Computed values

1. Ho₆Co₂Ga (space group Immm): DFT-r2SCAN volume 23.7 Å³/atom [observed: volume 23.72 Å³/atom (diffraction)]
2. LaNi (space group Cmcm): DFT-r2SCAN volume 22.7 Å³/atom
3. V₄SiTe₈ (space group F4̄3m): r2SCAN+rVV10 volume 26.0 Å³/atom
4. C8H4N2 (space group Pmn21): r2SCAN+rVV10 volume 11.4 Å³/atom [observed: volume 12.17 Å³/atom (295 K, diffraction)]
5. Ba₃SrS (space group Pm3̄m): r2SCAN+rVV10 volume 51.1 Å³/atom
6. Li₆Cr₂O₇ (space group P1̄): r2SCAN+U volume 8.7 Å³/atom
7. ScTiAs (space group P4/nmm): DFT-r2SCAN volume 17.8 Å³/atom
8. La₂Ni₁₂Si₇ (space group P6̄): DFT-r2SCAN volume 13.2 Å³/atom